[HSE] Al3 Mo1 Ti4 (space group P4/mmm): mean density of states in a window of roughly ±0.4 eV centred on EF = 0.567 states/eV per atom
[PET-OMAD-S (machine-learned potential)] alpha-rhombohedral B, substitutional germanium (6-fold site), 1-in-48 replacement: ΔE_sub = 3.03 eV
[LDA] As4 Mg2 Si1 Sn1 (space group I-4), (100) slab, 9.0-Å-thick slab: E_vac − E_CBM = 3.99 eV
[HSE] Ca2 Cu4 Ga2 La1 (space group C2/m), neutral gallium-site vacancy, 27-atom cell, chemical potentials of the pure elements (remark: doubtful: it includes the strain energy of another functional's geometry): formation energy = 2.10 eV
[HSE] Li1 O2 V1 (space group I41/amd): mean density of states in a window of roughly ±0.4 eV centred on EF = 0.006 states/eV per atom, largest atomic spin magnetic moment = 1.607 μ_B
[HSE] Ba6 Bi3 O2 (space group I4/mmm), neutral oxygen self-interstitial, 33-atom supercell: mean density of states in a window of roughly ±0.4 eV centred on EF = 0.556 states/eV per atom
[GGA-PBEsol] Pb1 Sr3 Te4 (space group P4/mmm), (110) slab, 6.6-Å-thick slab: E_vac − E_CBM = 2.85 eV
[AM05] Al3 Ru2 Zn1 (space group P4/mmm), magnesium-on-zinc substitution, 1-in-4 replacement (remark: doubtful: it includes the strain energy of another functional's geometry): ΔE_sub = 0.46 eV
[LDA] stannite Cu2ZnGeS4 (space group I-42m), tungsten-on-germanium substitution, 1-in-4 replacement (remark: doubtful: the moment doesn't fit the electron count, so bands are partly filled on this k-mesh): net magnetic moment of the simulation cell (spin only) = 0.809 μ_B, largest atomic spin magnetic moment = 0.549 μ_B
[r2SCAN+rVV10] Al1 Fe1 La2 O6 (space group I4/m), (100) slab, 10.8-Å-thick slab (remark: not the ground state): net magnetization = 0.50 μ_B/atom
[rMS-RPBEl] Al3 Hf3 Rh2 (space group P-62m), neutral rhodium-on-hafnium antisite defect, 24-atom cell, chemical potentials of the pure elements (remark: doubtful: it includes the strain energy of another functional's geometry): formation energy = 0.64 eV
[HSE] Be2Nd2SiO7 (space group P-421m): net magnetization = 0.50 μ_B/atom [expt.: saturation moment per atom = 0.2033 μB (2 K, field-saturated magnetisation at 12 T)]
[GGA-PBEsol] Fe2 O3 (space group R-3c), titanium-on-iron substitution, 1-in-16 replacement (remark: doubtful: the cells may be in different spin or electronic states, so their differences needn't come from the stated change): mean density of states in a window of roughly ±0.4 eV centred on EF = 0.704 states/eV per atom
[HSE] Bi3 Br2 Na1 O4 (space group Amm2), (110) slab, 5.9-Å-thick slab: ionization energy = 5.54 eV
[r²SCAN] Al2 Ga3 In1 P6 (space group C2), (100) slab, 5.9-Å-thick slab: calculated lowest direct band-gap energy E_dir = 0.833 eV
[r²SCAN] Ca2 Pd1 Pt1 (space group Fm-3m): atomic volume = 21.0 Å³ per atom
[GGA-PBEsol] Cu2 Pd1 Sc2, slab cut parallel to the (110) plane, roughly 12 angstroms thick, using the ordered phase's crystallographic axes, outermost copper atoms replaced by gold: work function Φ = 3.99 eV
[PET-OMat-S+D3(BJ) (machine-learned potential)] Cs1 Hg1 Se3 Y1 (space group Cmcm), (110) slab, 12.2-Å-thick slab: surface energy = 0.45 J/m²
[MS-B86bl] Fe5 Si3 (space group Im-3m), manganese-on-iron substitution (next to 8 Fe), Mn doping level: 20%: mean density of states in a window of roughly ±0.4 eV centred on EF = 0.339 states/eV per atom, spin polarisation of the electronic states near the Fermi level = 94.20 %, net magnetic moment of the simulation cell (spin only) = 3.001 μ_B, largest atomic spin magnetic moment = 2.702 μ_B
[LDA] MgGa5 (space group C2/m), (110) surface, 11.0 Å film: work function Φ = 4.40 eV
[r²SCAN] Al1 Sb1, lithium-on-aluminum substitution, 1-in-27 replacement (remark: doubtful: the moment doesn't fit the electron count, so bands are partly filled on this k-mesh): net magnetic moment of the simulation cell (spin only) = 1.25 μ_B, largest atomic spin magnetic moment = 0.099 μ_B
[GGA-PBEsol] As1 C2 Sb1 Zr4 (space group P-6m2), neutral zirconium-site vacancy (site 2 of 2), 32-atom cell, chemical potentials of the pure elements: formation energy = 4.52 eV
[r²SCAN] Ba3Al2Sn2 (space group Immm), (100) surface, 9.1 Å film: mean density of states in a window of roughly ±0.2 eV centred on EF = 0.817 states/eV per atom
[r²SCAN] Au1 Cu5 Pt2 (space group I4/mmm), cobalt-on-copper substitution (next to 8 Cu and 4 Pt), 1-in-20 replacement (remark: doubtful): ΔE_sub = 0.45 eV